Cd2Mn3O8 (C2/m): theory against experiment

Volume. Calculations give 11.94 Å³/atom with CHGNet 0.3.0 (machine-learned potential), 11.09 Å³/atom with r²SCAN+rVV10, 11.21 Å³/atom with r2SCAN meta-GGA, 11.12 Å³/atom with WC, 11.08 Å³/atom with DFT (PBEsol), 10.72 Å³/atom with DFT-LDA, 11.56 Å³/atom with DFT (PBE), 11.28 Å³/atom with r²SCAN+U, 11.79 Å³/atom with PBE+U and 11.86 Å³/atom with PET-OMat-S (machine-learned potential). Measurements give 11.22 Å³/atom (diffraction).